DFT results

cubic CaCdCo₄O₈ in F4̄3m, at 5 GPa
functional: DFT-PBE
average volume per atom: 10.5 Å3/atom

hexagonal WMoTe₄ in P6̄m2
functional: HSE06@PBE
calculated electronic band gap: 1.11 eV

rhombohedral FeCoO₃ in R3̄
functional: PET-OMat-S (machine-learned potential)
incompressibility: 191 GPa

rhombohedral KNbO3 in R3m, -0.8% biaxial strain in the (0001) plane
functional: PET-OMAD-S (machine-learned potential)
average volume per atom: 12.7 Å3/atom
experiment: unstrained KNbO3 (P4mm): volume 12.98 Å³/atom (diffraction)

trigonal Mn₃Co₆Ga₂Ge in P3̄m1
functional: DFT-PBE
remark: doubtful: the average over energy may be far from the value at the Fermi level itself, and can even change the other way
spin polarization around the Fermi energy: 71.17 %

B5P3Sb2 in R3m, on the lattice of B5P3As2
functional: DFT-r2SCAN
mean NN distance: 1.927 Å
average Sb-site bond length (4 nearest neighbors): 2.108 Å

monoclinic Ge₅C₇ in Cm, at 2 GPa
functional: DFT-r2SCAN
average volume per atom: 12.0 Å3/atom

trigonal CdZn₄S₅ in P3m1, -2% biaxial strain in the (0001) plane
functional: DFT-r2SCAN
hole eff. mass (directional harmonic avg.): 0.660 m_e
ΔE vs. the undeformed cell: 7.930 meV atom⁻¹
mean in-plane stress (negative in compression): -2.976 GPa

Hf2Nb2CrN5 in R3m, -3% biaxial strain in the (0001) plane
functional: DFT-PBEsol
ε⊥ (normal to the (0001) plane): 2.964 %

bismoclite (BiOCl), at 6 GPa
functional: PBE+D3(BJ)
remark: without LO-TO splitting
highest-frequency Γ mode without LO–TO splitting: 483 1/cm

rhombohedral ScB₂N₃ in R32
functional: r2SCAN+D3(BJ)
formation energy from the elements: -0.97 eV/atom

B2 ZnPd in Pm-3m
functional: DFT-PBEsol
D(E) averaged from about 0.2 eV below to about 0.2 eV above EF: 0.421 states/eV per atom
average Fermi velocity: 6.627 10⁵ m/s

orthorhombic TiVO₄ in Cmmm
functional: revTPSS
calculated electronic band gap: 0.00 eV

hexagonal ScFe₆Ge₆ in P6/mmm, spins alternating (0001) planes
functional: DFT-PBEsol
magnetic moment per atom: 0.00 μ_B/atom

In4P2AsSb in P-4m2, +1.5% biaxial strain in the (001) plane, other dimensions held
functional: DFT-PBEsol
mean NN distance: 2.637 Å
minimum first-shell coordination distance d_min of As: 2.660 Å
longest As–neighbour distance in the first coordination sphere: 2.660 Å

hexagonal CaAgAs in P6₃/mmc, +2% uniaxial strain along [11-20]
functional: DFT-PBEsol
average volume per atom: 21.8 Å3/atom
experiment: unstrained CaAgAs (P-62m): volume 21.32 Å³/atom (diffraction)